Computed values

With r²SCAN, we obtain for yttrium orthoaluminate (YAlO₃) in P6₃cm a volume of 12 Å³ per atom. In the lab, YAlO3 (P63/mmc) shows a volume of 12.34 Å³/atom (diffraction).